Simulation summary

As measured, LuAlB4 (Cmmm) has a volume of 9.88 Å³/atom (298 K, diffraction).
Q: What does r2SCAN give for beta-LuAlB4?
A: The volume is 9.8 Å³/atom.

Task: estimate the r2SCAN result for Zr2NbC2 (No. 12).
Answer: modulus of rigidity 103 GPa and elastic modulus 261 GPa

Q: What does r²SCAN+rVV10 give for Ba8Ag7CuTe8F8 (114) (No. 119)?
A: The γ_surf is 0.62 J/m2.

Q: What does r2SCAN give for Tm2Mg3Ru (No. 123)?
A: The volume is 22.8 Å³/atom.

Measurements on MnO2 (I4/m) find a density of 4.21 g/cm³ (α).
Q: What does r²SCAN+U give for MnO2 (I4/m)?
A: The mass density is 4.27 g cm⁻³ and the formation energy with respect to competing phases is 8 meV per atom.

Q: What does r2SCAN give for the (11-23) surface of FeAlO3 (R-3)?
A: The γ_surf is 1.52 J/m2.

Q: What does r²SCAN+rVV10 give for VGa15Bi8P8 (No. 5)?
A: The E_form is -0.17 eV atom⁻¹.

Q: What does r2SCAN give for Na2OsO5 (No. 15) (ISPIN = 1)?
A: The calculated minimum direct energy gap is 0.81 eV.

Q: What does r2SCAN give for a dilute Sb solute in B20 CoSi?
A: The antimony heat of solution is 2.02 eV, the heat of solution of antimony at its solubility limit is 2.21 eV and the ΔV per Sb atom is 9.6 Å^3.

Task: estimate the r2SCAN result for Pd4GaSi (No. 62).
Answer: E_form -0.67 eV atom⁻¹

Task: estimate the the study of a defect in HSE06 (with r²SCAN's lattice and size correction) result for Ru on Al's site in CdAlSbSe (R3m).
Answer: donor ionisation energy EC − ED calculated with HSE06 0.49 eV, defect acceptor ionization energy EA − EV calculated with HSE06 1.13 eV and depth of the deepest CTL from the closest band edge (HSE06 hybrid functional) 0.49 eV

Task: estimate the r2SCAN result for BaAg2Bi2 (P4/nmm).
Answer: magnetic moment per atom 0.00 μB/atom

Q: What does r2SCAN give for a neutral oxygen-site vacancy (V(O)) in Ca2AlCrO5 (No. 46)?
A: The M_tot(with vacancy) − M_tot(pristine) is 0.00 μB.

Q: What does r2SCAN give for Mo5Ge3 (No. 140)?
A: The root mean square Fermi velocity is 3.21 10⁵ m/s, the ωp (E ∥ a) is 2.98 eV, the Drude plasma frequency for E ∥ b is 2.98 eV and the ωp (E ∥ c) is 3.34 eV.

Q: What does r2SCAN give for HfNiRh2 (P4/mmm)?
A: The minimum site-exchange energy of two unlike atoms is 0.12 eV.

Q: What does the study of doping limits (r²SCAN, against HSE06's band edges) give for AgZn2GaS4 (No. 121)?
A: The n-type pinning energy below the CBM is 0.83 eV and the EF − EV at the p-type doping limit is 0.63 eV.

Task: estimate the r²SCAN+U, at the ground state's structure result for LaHBrF (No. 166).
Answer: estimated EC − E_5d(Ce³⁺) 0.42 eV

Task: estimate the r2SCAN result for ZrSi2 (No. 63).
Answer: compression modulus 130 GPa

Task: estimate the r2SCAN result for Hg5Se4S (R3m).
Answer: volume 28.8 Å³/atom

Q: What does r2SCAN give for Mg2InSbN4 (Pc)?
A: The volume is 14.0 Å³/atom.

Task: estimate the r2SCAN result for LiMgPdSn-type MnFeCoGa.
Answer: volume 12.1 Å³/atom

Task: estimate the r²SCAN+rVV10 result for CdAs4 (No. 14).
Answer: compression modulus 55 GPa

Q: What does r2SCAN give for orthorhombic YMnO3 (No. 62)?
A: The compression modulus is 172 GPa.

Task: estimate the r2SCAN result for Sc6Mg2N (No. 225).
Answer: mass density 2.90 g cm⁻³, formation energy with respect to competing phases 33 meV per atom, cohesive energy of the solid 4.07 eV atom⁻¹ and electronic DOS g(EF) 0.67 per eV per atom

Q: What does r2SCAN give for the (001) surface of Li2BrCl (P4/mmm)?
A: The γ_surf is 0.17 J/m2.

Q: What does r2SCAN give for Mg8AuBe7Si16P32 (No. 82) (remark: the magnetic order is undecided)?
A: The magnetic moment per atom is 0.01 μB/atom.

Task: estimate the r²SCAN+rVV10 result for Hf2ZrIrN (Cmcm).
Answer: compression modulus 198 GPa

Q: What does r²SCANh give for Mg16Sn16BiP31 (C2)?
A: The calculated band gap including spin-orbit coupling is 1.91 eV, the mass density is 3.57 g cm⁻³ and the formation energy with respect to competing phases is 14 meV per atom.

Task: estimate the r2SCAN result for Zr2TaC2 (C2/m).
Answer: elongation of the Wulff polyhedron 1.09, equilibrium morphology flatness 1.09, Wulff area fraction of the main facet family 28 %, surface energy weighted by Wulff facet area fractions 2.14 J/m2, energy of formation of a 5 nm nanocrystal -0.501 eV atom⁻¹ and equilibrium morphology sphericity 0.88

Task: estimate the r2SCAN result for AgCuHgSiS4 (No. 7).
Answer: volume 20.7 Å³/atom

As measured, Cu3Nb2O8 (P-1) has a band gap of 2.5 eV (film, 145 nm, 295 K, UV-vis absorption edge).
Task: estimate the HSE06 result for Cu3Nb2O8 (No. 2).
Answer: calculated minimum direct energy gap 3.39 eV, mass density 5.55 g cm⁻³ and formation energy with respect to competing phases -1 meV per atom

Q: What does r²SCANh give for BaCuS3 (No. 14)?
A: The calculated band-gap energy is 1.50 eV.